{"formula": "V3Sb2", "sg": "P2_1/m", "xc": "r2SCAN+rVV10", "atomic volume [Å^3/atom]": 18.1}
{"formula": "MgTi14O25", "sg": "P1", "xc": "r2SCAN+U", "atomic volume [Å^3/atom]": 11.8}
{"formula": "TbTiTaN4", "sg": "P21/c", "xc": "r2SCAN", "atomic volume [Å^3/atom]": 11.5}
{"formula": "MgGa2GeO6", "sg": "R3", "xc": "r2SCAN", "atomic volume [Å^3/atom]": 9.6}
{"formula": "Zn3MoO5", "sg": "P1", "xc": "r2SCAN", "atomic volume [Å^3/atom]": 12.1}
{"formula": "RbCeHgO3", "sg": "C2/m", "xc": "r2SCAN", "atomic volume [Å^3/atom]": 19.5}
{"formula": "HgNiSe2", "sg": "P21/c", "xc": "r2SCAN+rVV10", "atomic volume [Å^3/atom]": 20.7}
{"formula": "LiMnCoGe", "sg": "F-43m", "xc": "r2SCAN", "atomic volume [Å^3/atom]": 11.9}
{"formula": "NaCaCuCl4", "sg": "Pnma", "xc": "r2SCAN", "atomic volume [Å^3/atom]": 24.7}
{"formula": "Zn3O2S", "sg": "Cc", "xc": "r2SCAN+rVV10", "atomic volume [Å^3/atom]": 13.8}
{"formula": "Ni2AuF6", "sg": "P21/c", "xc": "r2SCAN+U", "atomic volume [Å^3/atom]": 12.5}
{"formula": "MoS4", "sg": "P1", "xc": "r2SCAN+rVV10", "atomic volume [Å^3/atom]": 23.4}
{"formula": "YGaMoO6", "sg": "P-31c", "xc": "r2SCAN", "atomic volume [Å^3/atom]": 12.1}
{"formula": "Mn2PdBi2", "sg": "Imm2", "xc": "r2SCAN+rVV10", "atomic volume [Å^3/atom]": 22.4}
{"formula": "InOsO4", "sg": "P-42_1m", "xc": "r2SCAN", "atomic volume [Å^3/atom]": 11.8}
{"formula": "Pb3InSe3Br", "sg": "Pm-3m", "xc": "r2SCAN+rVV10", "atomic volume [Å^3/atom]": 29.2}
{"formula": "Fe8O9(OH)6", "sg": "Pm", "xc": "r2SCAN+U+rVV10", "atomic volume [Å^3/atom]": 9.0}
{"formula": "Ge4Mo2O9", "sg": "Pbam", "xc": "r2SCAN+U", "atomic volume [Å^3/atom]": 13.8}
{"formula": "V2AuGe", "sg": "P1", "xc": "r2SCAN", "atomic volume [Å^3/atom]": 15.2}
{"formula": "CuMoO2", "sg": "R-3m", "xc": "r2SCAN+U", "atomic volume [Å^3/atom]": 13.1}
{"formula": "IrTaO5", "sg": "P-1", "xc": "r2SCAN+rVV10", "atomic volume [Å^3/atom]": 11.4}
{"formula": "Ca3HfO5", "sg": "P-1", "xc": "r2SCAN", "atomic volume [Å^3/atom]": 13.2}
{"formula": "SiF4", "sg": "Pbcn", "xc": "r2SCAN", "atomic volume [Å^3/atom]": 14.2, "experimental value": "SiF4 (I-43m): volume = 15.83 Å³/atom (diffraction)"}
{"formula": "ZrTiO4", "sg": "C2/m", "xc": "r2SCAN", "atomic volume [Å^3/atom]": 13.3}
{"formula": "ScGa3O6", "sg": "R-3m", "xc": "r2SCAN", "atomic volume [Å^3/atom]": 10.6}
{"formula": "In2Sn2O5", "sg": "P-4m2", "xc": "r2SCAN+rVV10", "atomic volume [Å^3/atom]": 15.1}
{"formula": "VSe2", "sg": "F-43m", "xc": "r2SCAN+rVV10", "atomic volume [Å^3/atom]": 20.5}
{"formula": "LaNdAcMnPO3Te", "sg": "R-3m", "xc": "HSE06", "atomic volume [Å^3/atom]": 21.3}
{"formula": "HgBeO2", "sg": "P41212", "xc": "r2SCAN+rVV10", "atomic volume [Å^3/atom]": 10.9}
{"formula": "Li2Si", "sg": "I4/mmm", "xc": "r2SCAN", "atomic volume [Å^3/atom]": 15.4}
{"formula": "W4Si3", "sg": "P4/nmm", "xc": "r2SCAN", "atomic volume [Å^3/atom]": 14.3}
{"formula": "ReCN", "sg": "P-3m1", "xc": "r2SCAN", "atomic volume [Å^3/atom]": 9.4}